LaScNb2O8 (space group C2) (on the lattice of LaYNb2O8) was studied in PBE, where its calculated electronic band gap equals 3.22 eV.
Within PBEsol, Na5YSe2S2 (space group P21) is found to have an electron effective mass of 0.32 m_e.
AsBiGe2Te5 (space group P3m1) (P3m1 site ordering, fraction of unlike pairs = 10%) was studied in MACE-MPA-0 (machine-learned potential) (remark: doubtful: it includes the strain energy of another functional's geometry), where its E_f equals -0.11 eV/atom.
Within r²SCAN, Mn6O12W (space group R-3) is found to have a net spin moment of 1.26 Bohr magnetons per atom.
Within PBEsol, Al5AsIn2P2Sb4 (space group Cm) (uniaxial [100] strain of +1%, laterally clamped) is found to have a hole eff. mass (directional harmonic avg.) of 0.267 m_e, a total energy per atom referenced to zero strain of 0.728 meV atom⁻¹ and a uniaxial stress (tension positive) of 0.870 GPa.
Within PBE, Ni2ReSn (space group Fm-3m) is found to have a volume per atom of 14.2 Å³ per atom.
Within WC, 4H-SZn (space group P6_3mc) (P63mc configuration 2 prior to optimization) is found to have a volume per atom of 19.1 Å³ per atom. Measurements on it find a volume of 19.81 Å³/atom (4-layer polytype, diffraction).
ordered Cd0.5Zn0.5O (space group P3m1) ((0001) in-plane biaxial strain of +0.75%) was studied in PBE, where its strain perpendicular to the (0001) plane equals -0.704 %.
Within PBEsol, rocksalt NTi is found to have a bulk modulus of 304 GPa. Measurements on it find a bulk modulus of 277 GPa.
Within PBEsol, CSi5Sn2 (space group Cmm2) (-2% strain applied along the [100] axis) is found to have a volume per atom of 20.1 Å³ per atom.
LaLuO3 (space group R-3c) (at 8 GPa) was studied in PBEsol, where its lattice constant a equals 5.872 Å, its length of lattice vector c equals 13.86 Å, its volumetric mass density equals 8.713 g/cm3, its average distance from each atom to its closest neighbor equals 2.178 Å, its smallest first-neighbour distance of lanthanum equals 2.287 Å and its longest La–neighbour distance in the first coordination sphere equals 2.287 Å.
corundum-type Mg4O9Ta2 (space group P-3c1) ((11-20) in-plane biaxial strain of +1.2%) was studied in r²SCAN (remark: doubtful), where its hole eff. mass (directional harmonic avg.) equals 1.275 m_e.